1. Cu4NiS7Si2 (C2, No. 5), under an applied pressure of 1.5 GPa: PBEsol volume 17 Å³ per atom; vs measured: Cu4NiS7Si2 (C2) at ambient pressure: volume 17.69 Å³/atom (diffraction)
2. HfSe10Sn4 (P-3m1, No. 164): r²SCAN (remark: doubtful: it includes the strain energy of another functional's geometry) enthalpy of formation -0.7 eV per atom
3. InSb4Te7 (P-3m1, No. 164): optPBE-vdW enthalpy of formation -0.1 eV per atom
4. Br5IrTl2 (P4/mmm, No. 123): PBEsol (remark: doubtful) electronic DOS in a window of about ±0.2 eV centered on the Fermi energy 0.642 states/eV per atom